Simulation summary

formula	space group	method	remark	average volume per atom [Å3/atom]	experiment
AsPRu$_{2}$	Pmc2$_{1}$	SevenNet-l3i5 (machine-learned potential)	-	14.9	-
Rb2Pd3Se4	Fddd	PET-OMat-S (machine-learned potential)	-	28.7	-
FeO	P4$_{2}$/mmc	DFT (PBE)	not the ground state	10.2	FeO (R-3m): volume = 10.07 Å³/atom (8 K, diffraction)
HfN$_{4}$Nb$_{3}$	Imm2	DFT (PBE)	-	11.0	-